| compound | symmetry | case | functional | result | measured |
|---|---|---|---|---|---|
| Hf<sub>2</sub>ZrSiO<sub>8</sub> | Cm | - | PBE | volume 13 A^3/atom | - |
| HfZrSe<sub>4</sub> | P2<sub>1</sub>/c | - | PBE | relative total energy (R-3m phase taken as zero) -205.3 meV/atom | - |
| NbRuN2 | P-6 | - | rSCAN | DOS near E<sub>F</sub> (about ±0.4 eV) 0.584 states/eV per atom | - |
| titanium(III) phosphate | Cmcm | +1% biaxial strain parallel to (010) | PET-OMAD-S (machine-learned potential) | volume 11 A^3/atom | unstrained TiPO4 (Cmcm): volume 11.09 Å³/atom (diffraction) |